{"compound": "trigonal Zr2Sn3S5Se5", "space_group": "P3m1", "method": "LDA", "calculated largest eigenvalue gap in the neighborhood of the Fermi level [eV]": 0.272, "calculated E_LUMO − E_HOMO [eV]": 0.272}
{"compound": "hexagonal La3CuGeS7", "space_group": "P63", "system": "Ag_Cu, 1/4 substitution", "method": "HSE06", "calculated largest eigenvalue gap in the neighborhood of the Fermi level [eV]": 2.731, "calculated E_LUMO − E_HOMO [eV]": 2.731, "experiment": "undoped La3CuGeS7 (P63): band gap 2.57 eV"}
{"compound": "HfTa4Nb5", "space_group": "P4/mmm", "system": "(110) surface, 9.3 Å film", "method": "r2SCAN+SOC", "remark": "doubtful", "density of states within about 0.2 eV of the Fermi energy [states/eV per atom]": 1.380}
{"compound": "rhombohedral Ga4N3P", "space_group": "R3m", "system": "(11-20)-oriented surface, 8.3 Å thick film", "method": "r2SCAN+SOC", "valence band maximum below the vacuum level [eV]": 5.00}
{"compound": "tetragonal YCuOSe", "space_group": "P4/nmm", "method": "PBEsol", "average volume per atom [Å3/atom]": 15.8}
{"compound": "hexagonal La3Ir2PtSn3", "space_group": "P-62m", "method": "PBEsol", "elastic stiffness constant C33 [GPa]": 181.7, "elastic stiffness constant C44 [GPa]": 55.37, "Poisson's ratio from the Hill-averaged bulk and shear moduli": 0.309, "longitudinal sound velocity vl (polycrystalline) [km/s]": 4.047, "transverse elastic wave velocity in the polycrystal [km/s]": 2.129, "Debye temperature ΘD from the average sound velocity [K]": 250.8}
{"compound": "tetragonal SrCuGaSi2", "space_group": "I-4m2", "system": "neutral C_i, 25-atom supercell", "method": "HSE06", "density of states within about 0.4 eV of the Fermi energy [states/eV per atom]": 0.230}
{"compound": "LaGa3", "space_group": "P63/mmc", "system": "Pb substituting for Ga, 1 in 18", "method": "PBEsol", "density of states within about 0.4 eV of the Fermi energy [states/eV per atom]": 0.313}
{"compound": "SrHOCl", "space_group": "P63mc", "system": "(11-20) surface, 6.2 Å film", "method": "HSE06", "calculated smallest direct gap [eV]": 5.514}
{"compound": "Sr5Sn2", "system": "film with its surfaces parallel to the (001) planes, approx. thickness 8 Å, Pb instead of the outermost Sn", "method": "r2SCAN", "valence band maximum below the vacuum level [eV]": 2.94}
{"compound": "tetragonal CuGaAl", "space_group": "P4/nmm", "system": "(100)-oriented surface, 10.2 Å thick film", "method": "LDA", "remark": "doubtful", "density of states within about 0.2 eV of the Fermi energy [states/eV per atom]": 0.286}
{"compound": "rhombohedral In2Ga5PAs6", "space_group": "R3m", "system": "neutral Va_In (site 2 of 2), 42 atoms per supercell, pure elements as reference", "method": "HSE06", "remark": "doubtful: it includes the strain energy of another functional's geometry", "defect formation enthalpy ΔHf [eV]": 3.23}
{"compound": "tetragonal Ta4GaB", "space_group": "P4/mcc", "system": "(101)-oriented surface, 9.6 Å thick film", "method": "PBEsol", "E_surf [J/m²]": 3.13}
{"compound": "triclinic MoOBrCl3", "space_group": "P1", "method": "TM", "remark": "doubtful: it includes the strain energy of another functional's geometry", "MoOBr4–MoOCl4 mixing energy (I4 endmembers as reference) [meV atom⁻¹]": 1.592}
{"compound": "cubic antiperovskite Ni3ZnN", "system": "B_N, 1/8 substitution", "method": "LDA", "density of states within about 0.4 eV of the Fermi energy [states/eV per atom]": 0.737}
{"compound": "orthorhombic TiCoGeSi", "space_group": "Pmn21", "system": "(100)-oriented surface, 7.6 Å thick film", "method": "PBEsol", "E_surf [J/m²]": 1.63}